Calculated properties

Q: What does optB86b-vdW give for TiNi3-type Pd₃Th [#194]?
A: The DOS within ~0.4 eV of E_F is 0.228 states/eV per atom.

Task: estimate the r²SCAN result for a Si atom occupying an Al lattice site (site 1 of 2) in InB₂AlP₄ [#38] (1 in 4).
Answer: substitution energy E_sub 1.58 eV

Task: estimate the PBE+D3(BJ) result for an atomically thin sheet of MoNbS₄ [#8] (3 layers).
Answer: ⟨d_NN⟩ 2.417 angstrom, distance between the outermost atomic planes 14.90 angstrom and average spacing between neighboring layers 5.876 angstrom

Task: estimate the MACE-MPA-0 (machine-learned potential) result for a W atom occupying a Ta lattice site in Nb₃TaC₃ [#160] (1 in 4).
Answer: substitution energy E_sub 0.74 eV

Task: estimate the MACE-MPA-0 (machine-learned potential) result for GaAlInScO₆ [#146].
Answer: atomic volume 10.9 Å3/atom

Task: estimate the r²SCAN result for a Zr atom occupying a Ti lattice site (site 2 of 2) in HfTi₂CN₂ [#44] (1 in 10).
Answer: unit-cell parameter a 3.118 angstrom, b 4.391 angstrom, c-axis length 9.373 angstrom, average of the 6 shortest interatomic distances from the doping site 2.245 angstrom and relative change in volume per atom 1.785 %

Task: estimate the PET-OMAD-S (machine-learned potential) result for Al₄GaIn₅As₂Sb₈ [#5].
Answer: Voigt–Reuss–Hill shear modulus 23.08 GPa, Young's modulus (Voigt–Reuss–Hill average) 59.56 GPa, frequency of the highest optical mode at Γ in the computed cell 319.4 cm⁻¹, energy relative to the composition-weighted average of Ga₃Al₂AsSb₄ and In₃Al₂AsSb₄ in their Imm2 forms 3.013 meV/atom, ν (Hill average) 0.290 and empirical-model Hv 3.485 GPa

Task: estimate the PBEsol result for MnP-type NiSi.
Answer: unit-cell parameter a 5.084 angstrom, b 3.371 angstrom, c-axis length 5.511 angstrom, volumetric mass density 6.102 g/cc, ⟨d_NN⟩ 2.265 angstrom and minimum interatomic distance 2.265 angstrom
Experimentally, it has a = 5.178, b = 3.331 Å (orthorhombic Pnma, Pnma setting, powder XRD, on the paper's own axes) and a density of 5.86 g/cm³ (B31 (MnP type)).

Q: What does LDA give for a neutral Si interstitial in TaHfSi₂ [#166] (28-atom cell, from the pure elements) (remark: doubtful: it includes the strain energy of another functional's geometry)?
A: The defect formation energy is 1.13 eV.

Task: estimate the PBEsol result for a (110) slab of AgMg₂Li [#225] (4.7 Å film) (remark: doubtful: it includes the strain energy of another functional's geometry).
Answer: specific surface energy 0.91 J/m²

Task: estimate the PBEsol result for neutral H in an interstitial position in ZrHf₃O₈ [#1] (36-atom cell).
Answer: largest host-atom relaxation distance 0.257 angstrom

Task: estimate the PBE result for zinc-blende InP.
Answer: atomic volume 26.4 Å3/atom
When it is measured, the volume is 25.27 Å³/atom (diffraction).

Task: estimate the rVV10 result for an atomically thin sheet of MoSeTe [#164] (2 layers).
Answer: E_vac − E_VBM 5.56 eV

Q: What does PBEsol give for the (010) surface of orthorhombic BaCl2 [Pnma] (9.3 Å film)?
A: The specific surface energy is 0.29 J/m².

Task: estimate the WC result for Sn substituting for Al in BaAlGe [P-6m2] (under +2.25% of biaxial strain in the (0001) plane (on the ordered crystal's own axes), 1 in 8) (remark: doubtful: it includes the strain energy of another functional's geometry).
Answer: substitution energy E_sub -0.20 eV

Q: What does PBE give for a Li atom occupying a Be lattice site in ZnBeSeTe [#156] (1 in 9) (remark: doubtful)?
A: The total spin magnetic moment of the cell is 0.000 μ_B and the largest single-site spin moment (m_max) is 0.000 μ_B.